DFT results

According to SevenNet-0 (machine-learned potential), ordered PbSe₀.₈Te₀.₂ (C2/m, monoclinic) (uniaxial strain ε = +1.5% along [001]) (remark: without LO-TO splitting) has a highest optical phonon frequency at Γ of 120 cm^-1. At the PBEsol+D3 level, CH2ClF (P21) (remark: without LO-TO splitting) shows a highest optical phonon frequency at Γ of 3061 cm^-1. According to r2SCAN+D3(BJ), LiHgBr3 (C2/m) (+1% biaxial strain in the (001) plane) (remark: without LO-TO splitting) has a highest optical phonon frequency at Γ of 279 cm^-1. According to rVV10, C₂N₂ (Pbca, orthorhombic) (at 2 GPa) (remark: without LO-TO splitting) has a highest optical phonon frequency at Γ of 2324 cm^-1. As measured, C2N2 (Pbca) at ambient pressure has a highest zone-centre phonon of 2340 cm⁻¹ (20 K, Raman spectroscopy). At the rVV10 level, GaGeSbSe₄ (R3m, rhombohedral) (using the ScGeSbSe₄ cell parameters) (remark: without LO-TO splitting) shows a highest optical phonon frequency at Γ of 216 cm^-1. According to r2SCAN, Ga₇AlAs₇Sb (R3m, rhombohedral) (remark: without LO-TO splitting) has a highest optical phonon frequency at Γ of 375 cm^-1. According to vdW-DF-C09, B1 InP (+1% biaxial strain parallel to (110)) (remark: without LO-TO splitting) has a highest optical phonon frequency at Γ of 172 cm^-1. In experiments on unstrained InP (zinc blende (B3), F-43m), the highest zone-centre phonon is 306.9 cm⁻¹ (confocal micro-Raman). At the CHGNet 0.3.0 (machine-learned potential) level, Y₂In₂GaN₅ (R3̄m, rhombohedral) (-1.5% biaxial strain parallel to (101̄0)) (remark: without LO-TO splitting) shows a highest optical phonon frequency at Γ of 539 cm^-1. According to PBEsol, FeGa (Pm3̄m, cubic) (remark: without LO-TO splitting) has a highest optical phonon frequency at Γ of 264 cm^-1. According to PET-OMAD-S (machine-learned potential), TiV2CN2 (P-3m1) (remark: without LO-TO splitting) has a highest optical phonon frequency at Γ of 686 cm^-1. According to r2SCAN, Hg₃Zn₃S₅Se (P3m1, trigonal) (remark: without LO-TO splitting) has a highest optical phonon frequency at Γ of 331 cm^-1. At the PBEsol level, MgZnHfTiN₄ (P2/m, monoclinic) (remark: without LO-TO splitting) shows a highest optical phonon frequency at Γ of 686 cm^-1. At the PBEsol level, SrLi₂SiTe₄ (I222, orthorhombic) (remark: without LO-TO splitting) shows a highest optical phonon frequency at Γ of 351 cm^-1. According to GFN1-xTB (tight binding), Nb7Au (P4/mmm) (remark: without LO-TO splitting) has a highest optical phonon frequency at Γ of 197 cm^-1. According to PBEsol, TiNb₃ (P4/nmm, tetragonal) (remark: without LO-TO splitting) has a highest optical phonon frequency at Γ of 229 cm^-1. At the PET-MAD-S 1.6 (machine-learned potential) level, Li2NaZnF6 (I4/m) (remark: without LO-TO splitting) shows a highest optical phonon frequency at Γ of 640 cm^-1. At the PBEsol level, Hf₂ZrRh (P4/mmm, tetragonal) (uniaxial strain ε = -1.6% along [110]) (remark: without LO-TO splitting) shows a highest optical phonon frequency at Γ of 189 cm^-1. According to HSE06, In₃SbSe₂ (Immm, orthorhombic) (at 0.5 GPa) (remark: without LO-TO splitting) has a highest optical phonon frequency at Γ of 164 cm^-1. According to PET-MAD-S 1.6 (machine-learned potential), In₂B₄As₃Sb₃ (P3m1, trigonal) (remark: without LO-TO splitting) has a highest optical phonon frequency at Γ of 643 cm^-1. According to PET-OMAD-S (machine-learned potential), BiAlS₃ (P2₁/m, monoclinic) (remark: without LO-TO splitting) has a highest optical phonon frequency at Γ of 417 cm^-1. At the PBEsol level, Pb₃SnO₆ (R3̄, rhombohedral) (at 1.5 GPa) (remark: without LO-TO splitting) shows a highest optical phonon frequency at Γ of 651 cm^-1. According to vdW-DF3-opt2, CsAgS (P63/mmc) (remark: without LO-TO splitting) has a highest optical phonon frequency at Γ of 196 cm^-1. At the r2SCAN level, baddeleyite (ZrO₂) (at 5 GPa) (remark: without LO-TO splitting) shows a highest optical phonon frequency at Γ of 754 cm^-1. In the lab, ZrO2 (monoclinic, P21/c) at ambient pressure shows a highest zone-centre phonon of 753 cm⁻¹ (powder, Raman spectroscopy). According to PBEsol, VTi₂SiC₄ (P3m1, trigonal) (-1.5% [112̄0] uniaxial strain, lateral dimensions fixed) (remark: without LO-TO splitting) has a highest optical phonon frequency at Γ of 790 cm^-1.